{"compound": "chromium diboride", "space_group": "R-3m, #166", "method": "DFT-r2SCAN", "remark": "the magnetic order is undecided", "maximum local moment m_max [μB]": 0.31, "magnetization [T]": 0.00, "Fermi-level spin polarization magnitude [%]": 0.00, "energy of the lowest non-ferromagnetic order relative to the ferromagnetic state [meV per magnetic atom]": -2, "observed": "CrB2 (P6/mmm): ordered moment = 0.5 μB (for Cr, in a cycloidal order, by neutron scattering, on a very thin sample)"}
{"compound": "CuPtMo2S6", "space_group": "R-3m, #166", "method": "r2SCAN+rVV10", "theoretical density [g/cm³]": 6.16, "formation energy with respect to competing phases [meV per atom]": 240, "cohesion energy [eV per atom]": 4.59, "N(E_F) [per eV per atom]": 0.37}
{"compound": "Sc4B", "space_group": "P-6m2, #187", "method": "DFT-r2SCAN", "theoretical density [g/cm³]": 3.14, "formation energy with respect to competing phases [meV per atom]": 13, "cohesion energy [eV per atom]": 4.72, "N(E_F) [per eV per atom]": 0.67}
{"compound": "CuInO", "space_group": "P-3, #147", "method": "DFT-r2SCAN", "E_f [eV per atom]": -0.93}
{"compound": "Ti4Co2Pd3Sn4", "space_group": "P42/nmc, #137", "method": "DFT-r2SCAN", "volume [Å³/atom]": 17.9}
{"compound": "TlCuFe2Se2S2", "space_group": "C2/m", "method": "DFT-r2SCAN", "maximum local moment m_max [μB]": 3.33, "magnetization [T]": 0.00, "energy of the lowest non-ferromagnetic order relative to the ferromagnetic state [meV per magnetic atom]": -451}
{"compound": "BaAgZnO3", "space_group": "P21/c", "method": "DFT-r2SCAN", "volume [Å³/atom]": 16.2}
{"compound": "Fe2ScSbS5", "space_group": "P21/m, #11", "method": "r2SCAN+rVV10", "volume [Å³/atom]": 22.7}
{"compound": "Ca2SnTcO6", "space_group": "P21/c", "method": "DFT-HSE06", "volume [Å³/atom]": 11.9}
{"compound": "Bi2IrVTe6", "space_group": "P21", "method": "r2SCAN+rVV10", "theoretical density [g/cm³]": 8.24, "formation energy with respect to competing phases [meV per atom]": 69, "cohesion energy [eV per atom]": 3.56}
{"compound": "ordered CuGa0.5Al0.5S2", "space_group": "I-42m, #121", "method": "DFT-r2SCAN", "magnetic moment per atom [μ_B/atom]": 0.00}
{"compound": "La4NiTi2N7", "space_group": "P42/mmc, #131", "method": "DFT-PBEsol", "E_f [eV per atom]": -1.42}
{"compound": "VC7S2", "space_group": "P3, #143", "system": "u: 5.8, j: 0.0, double counting: fixed, bands: r2scan, kelvin: 600", "method": "r2SCAN+DMFT at 600 K with U = 5.8 eV, J = 0 eV and a fixed double counting, paramagnetic", "charge gap of the paramagnetic DMFT solution [eV]": 0.0, "effective mass enhancement from dynamical mean-field theory": 1.27, "DMFT electronic specific heat coefficient per formula unit [mJ/(mol K²)]": 11.7, "largest PM-state long-lived site magnetic moment along one axis calculated with DMFT [μB]": 0.24, "largest equal-time local moment along one axis in DMFT [μB]": 1.58}
{"compound": "Ba3Mn4Hg2As4", "space_group": "I4/mmm, #139", "method": "DFT-r2SCAN", "volume [Å³/atom]": 25.8}
{"compound": "AlGe", "space_group": "P4/mmm", "method": "DFT-r2SCAN", "magnetic moment per atom [μ_B/atom]": 0.00}
{"compound": "Ba6Zn4N3", "space_group": "P-3, #147", "system": "no spin", "method": "DFT-r2SCAN", "volume [Å³/atom]": 28.0}